Simulation summary

Compound	Space group	Method	Cell volume per atom [Å^3/atom]	experiment
rock-salt GeS	Fm-3m	rSCAN	19	GeS (Pnma): volume = 20.54 Å³/atom (diffraction)